Benchmark for Ca(VO)2(PO4)2 (Fdd2)

### Volume
| source | value | notes |
|---|---|---|
| hybrid DFT (HSE06) | 11.13 Å³/atom | calculated |
| r2SCAN+U | 11.09 Å³/atom | calculated |
| PBE+U | 11.51 Å³/atom | calculated |
| experiment | 11.15 Å³/atom | 293 K, diffraction |